When Cd2SSe (P-4m2) (+1.2% shear strain between [100] and [001]) is calculated with Stillinger-Weber (force field) (remark: without LO-TO splitting), the ω$_{max}$(Γ) is 368 1/cm.
When CuPt-ordered GaAlAs$_{2}$ (+3% [0001] uniaxial strain) is calculated with GGA-PBE (remark: without LO-TO splitting), the ω$_{max}$(Γ) is 339 1/cm.
We ran r²SCAN on delta-HAlO$_{2}$ (Pmn2$_{1}$, #31) (remark: without LO-TO splitting) and found that its ω$_{max}$(Γ) is 2729 1/cm. Experiment gives HAlO2 (boehmite, orthorhombic, Cmc21) a highest zone-centre phonon of 3290 cm⁻¹ (powder, 300 K, FTIR).
We ran PBE+D3(BJ) on trigonal Ga4 S1 Se2 Te1 (P3m1, #156) (remark: without LO-TO splitting) and found that its ω$_{max}$(Γ) is 317 1/cm.
When antiferrodistortive SrTiO$_{3}$ ((001) plane strained biaxially by -0.75%) is calculated with PET-OMat-S (machine-learned potential) (remark: without LO-TO splitting), the ω$_{max}$(Γ) is 799 1/cm. Experiment gives unstrained SrTiO3 (cubic perovskite, Pm-3m) a highest zone-centre phonon of 546 cm⁻¹ (earlier experimental reports).
We ran AM05 on cubic Ga2 Li1 Pd1 (Fm-3m, #225) (+2.4% biaxial (001) strain at constant perpendicular cell length) (remark: without LO-TO splitting) and found that its ω$_{max}$(Γ) is 363 1/cm.
We ran SevenNet-0 (machine-learned potential) on hexagonal diamond Si (+3.6% biaxial (0001) strain at constant perpendicular cell length) (remark: without LO-TO splitting) and found that its ω$_{max}$(Γ) is 392 1/cm. When unstrained Si (4-layer polytype, P63/mmc) is measured, the highest zone-centre phonon is 516 cm⁻¹ (powder, Raman at room temperature).
When hexagonal-diamond Ge ((10-10) plane strained biaxially by +3.6%) is calculated with GGA-PBE (remark: without LO-TO splitting), the ω$_{max}$(Γ) is 264 1/cm. In experiments on unstrained Ge (4-layer polytype, P63/mmc), the highest zone-centre phonon is 299 cm⁻¹ (powder, Raman).